DFT results

monoclinic BiSbTe3 (space group C2) by GGA-PBEsol -> mean atomic volume 32.1 Å^3/atom
WMoTe4 (space group C2/m), +0.75% uniaxial strain along [010] by rev-vdW-DF2 -> mean atomic volume 25.5 Å^3/atom
Pd2NiSi6 (space group P-3m1) by PET-OMat-S (machine-learned potential) (remark: doubtful: it relaxed to a cell whose proportions differ from the given one's by over 8%) -> mean atomic volume 15.3 Å^3/atom
trigonal ZrSiC2 (space group P3m1), +1% strain applied along the [1-100] axis by PET-MAD-S 1.6 (machine-learned potential) -> mean atomic volume 13.5 Å^3/atom
GeSi4C5 (space group I-4m2), -1.2% uniaxial strain along [110] by r2SCAN+D3(BJ) -> mean atomic volume 10.5 Å^3/atom
Ta6GeSi (space group Pm-3), +0.5% biaxial strain in the (110) plane by GGA-PBEsol -> mean atomic volume 16.6 Å^3/atom
hexagonal CrCsF4 (space group P-62m) by PBE+U -> mean atomic volume 18.4 Å^3/atom; vs measured: volume = 17.28 Å³/atom (293 K, diffraction)
trigonal GeSiCSn (space group P3m1) by PBE+D3(BJ) -> mean atomic volume 18.6 Å^3/atom
tetragonal Ni5PtFe2 (space group P4/mmm) by AM05 -> mean atomic volume 11.2 Å^3/atom
Al2Se3 (space group P61), at 2 GPa by PET-OMat-S+D3(BJ) (machine-learned potential) -> mean atomic volume 22.8 Å^3/atom; vs measured: Al2Se3 (Cc) at ambient pressure: volume = 24.63 Å³/atom (diffraction)
B1 zirconium carbide by GGA-PBEsol -> mean atomic volume 12.7 Å^3/atom; vs measured: volume = 12.98 Å³/atom (298 K, diffraction)
SnGe5N8 (space group Pm) by PET-OMAD-S (machine-learned potential) -> mean atomic volume 13.0 Å^3/atom
tetragonal CdPbO2 (space group P4/nmm) by rev-vdW-DF2 -> mean atomic volume 17.3 Å^3/atom
MoCoP2 (space group P-3m1) by MACE-MPA-0 (machine-learned potential) -> mean atomic volume 12.9 Å^3/atom
bixbyite gallium oxide, under 5 GPa by GGA-PBE -> mean atomic volume 10.2 Å^3/atom; vs measured: Ga2O3 (C2/m) at ambient pressure: volume = 10.44 Å³/atom (273 K, diffraction)
trigonal WVSb2 (space group P-3m1) by PET-OMat-S (machine-learned potential) -> mean atomic volume 21.5 Å^3/atom
orthorhombic BiSnInAg9 (space group Amm2), -0.75% strain applied along the [100] axis by MACE-MPA-0 (machine-learned potential) -> mean atomic volume 20.0 Å^3/atom
tetragonal In3Sc2YN6 (space group P4mm), ordered P4mm structure with 0% unlike-atom pairs by GGA-PBEsol -> mean atomic volume 12.5 Å^3/atom
rhombohedral Ru2BiNaO6 (space group R3) by GGA-PBE -> mean atomic volume 12.0 Å^3/atom
orthorhombic SnCu3Ag3Sb (space group Pmm2), under 4 GPa by GGA-PBEsol -> mean atomic volume 15.8 Å^3/atom
monoclinic Ni3Co3MoTa (space group Pm), -1.5% isotropic strain within the (001) plane by PET-OMat-S (machine-learned potential) -> mean atomic volume 11.6 Å^3/atom
L10 MnPt, -1% isotropic strain within the (110) plane by GGA-PBEsol (remark: not the ground state) -> mean atomic volume 14.3 Å^3/atom; vs measured: unstrained MnPt (P4/mmm): volume = 14.66 Å³/atom (diffraction)
tetragonal ordered Cd0.8Zn0.2Se (space group I-4m2), +0.8% strain applied along the [001] axis by GGA-PBEsol -> mean atomic volume 27.0 Å^3/atom
rhombohedral ErNaS2 (space group R-3m) by DFT-LDA -> mean atomic volume 20.8 Å^3/atom; vs measured: volume = 22.37 Å³/atom (diffraction)